Simulation summary

| formula | symmetry | system | experimental value | method | remark | result |
|---|---|---|---|---|---|---|
| InAlPSb | Pmm2 | +4.5% shear strain between [010] and [100] | - | MACE-MPA-0 (machine-learned potential) | - | E_strained − E_unstrained 2.904 meV/atom; shear component of the stress tensor 0.756 GPa |
| Sr3ZrTi2O9 | P4/mmm | - | - | r²SCAN | - | volume per atom 12.8 Å³ per atom |
| Li2BC2 | I4/mmm, tetragonal | - | - | PBEsol | - | ΔE_f 0.80 eV per atom |
| Mg2TiMnO6 | P4/mmm | - | - | PBEsol | not the ground state | calculated density 3.937 g/cc; mean nearest-neighbour (NN) spacing 1.988 Å; length of lattice vector a 3.744 Å; c-axis length 7.445 Å; ⟨d⟩ from the Mg site to its 12 NNs 2.644 Å |
| L10 TiGa | P4/mmm | - | - | MACE-MPA-0 (machine-learned potential) | - | ΔE_f -0.48 eV per atom |
| Pd8In2Se | P4/mmm, tetragonal | - | - | SevenNet-l3i5 (machine-learned potential) | - | volume per atom 16.8 Å³ per atom |
| BaSr2Cl6 | P-6, hexagonal | (0001) plane strained biaxially by -4.5% | - | r²SCAN | - | volume per atom 25.5 Å³ per atom |
| La2CoO4 | Cmce, orthorhombic | initial space group Cmc21 | volume = 13.50 Å³/atom (diffraction) | SevenNet-l3i5 (machine-learned potential) | - | volume per atom 14.1 Å³ per atom |
| Ba2ZrPbO6 | P4/mmm, tetragonal | - | - | PBEsol | - | ΔE_f -2.58 eV per atom |
| ZrSi5N8 | Pm, monoclinic | biaxially strained by +3% in the (010) plane, cell otherwise fixed | - | HSE06@PBE | - | computed direct band gap 3.527 eV |
| Mg3ZnO4 | Cm, monoclinic | - | - | SevenNet-l3i5 (machine-learned potential) | - | ΔE_f -2.33 eV per atom |
| MgFe2B2 | I4/mmm, tetragonal | - | - | r2SCAN+rVV10 | not the ground state | D(E) averaged from about 0.2 eV below to about 0.2 eV above E_F 0.424 states/eV per atom; spin polarization near the Fermi level -11.72 %; maximum local spin moment 1.710 Bohr magnetons |
| TiBiFe2O6 | R3, rhombohedral | under 1.5 GPa | - | PBEsol | not the ground state | volume strain ε_V -0.963 % |
| Ge | Cmcm, orthorhombic | - | Ge (Fd-3m): volume = 22.64 Å³/atom (298 K, diffraction) | CHGNet 0.3.0 (machine-learned potential) | - | volume per atom 25.8 Å³ per atom |
| AlBNP | P-6m2, hexagonal | +3% axial strain in the [11-20] direction | - | PBE+D3(BJ) | - | mean lateral strain ε_lat -0.635 % |
| NbWS3Se | P3m1 | - | - | optB88-vdW | - | D(E) averaged from about 0.2 eV below to about 0.2 eV above E_F 0.458 states/eV per atom |